First-principles data

At the SevenNet-l3i5 (machine-learned potential) level, CrMnB8 (space group P2/m) (remark: without LO-TO splitting) shows a highest Γ-point phonon frequency of 918 1/cm. According to DFT (r2SCAN), Mo (space group P63/mmc) has a density of states N(E) averaged over approximately E_F ± 0.2 eV of 1.167 states/eV per atom, an average v_F of 5.408 10⁵ m/s and an energy relative to bcc of 500.5 meV/atom. According to PBE0@PBE, an atomically thin sheet of hafnium nitride bromide (+2% biaxial strain in its plane) has a computed smallest direct gap of 3.781 eV. At the WC level, Ni₂Pd (space group Immm) (+0.75% uniaxial strain along [001]) shows a magnetic moment of 0.59 μB per atom. Measurements on Li2O (Fm-3m) at ambient pressure find a volume of 8.19 Å³/atom (diffraction). At the rigid-ion Morse (force field) level, antifluorite dilithium oxide (at 4.5 GPa) shows a cell volume per atom of 8.0 Å³ per atom. According to WC, VTa₃O₁₀ (space group Pm) (at 6 GPa) (remark: doubtful) has an electron effective mass m* of 1.32 mₑ. At the DFT-PBEsol level, TiZrBa₂O₆ (space group Amm2) shows an electron effective mass m* of 0.66 mₑ. At the PET-OMat-S (machine-learned potential) level, SnGe3O8 (space group Cmmm) shows a cell volume per atom of 10.5 Å³ per atom. According to DFT-PBE, an atomically thin sheet of divanadium pentoxide (+2.4% uniaxial strain along a shortest lattice vector, other dimensions held) has an E(ε) − E(0) of 4.269 meV/atom and a σ_2D (uniaxial, tensile positive) of 2.056 N/m. According to DFT (LDA), NiPtMn₆N₂ (space group P4/mmm) (+2.4% biaxial strain in the (001) plane, other dimensions held) (remark: doubtful) has an E(ε) − E(0) of 27.40 meV/atom. According to DFT-PBEsol, vanadium(II) selenide (space group Cmcm) (at 2 GPa) has a magnetic moment of 0.00 μB per atom. At the HSE06@PBE level, PdPtS4O10 (space group P-1) shows a computed electronic band gap of 2.04 eV. At the r2SCAN+D4 level, BiSb₃Te₆ (space group R-3m) (remark: doubtful: it includes the strain energy of another functional's geometry) shows a ΔE_f of -0.16 eV/atom. When unstrained Bi2Te3 (R-3m) is measured, the volume is 33.95 Å³/atom (diffraction). At the PBE+D3(BJ) level, dibismuth tritelluride (space group R-3m) (+1% biaxial strain in the (0001) plane) shows a cell volume per atom of 33.9 Å³ per atom. At the MACE-MPA-0+D3(BJ) (machine-learned potential) level, hafnium germanate (space group Cmmm) (+1.8% shear strain between [001] and [100]) shows an E(ε) − E(0) of 1.793 meV/atom and a shearing stress of 2.896 GPa. According to PBE+D3(BJ), MoWNb₂S₈ (space group Cm) has a cell volume per atom of 18.0 Å³ per atom.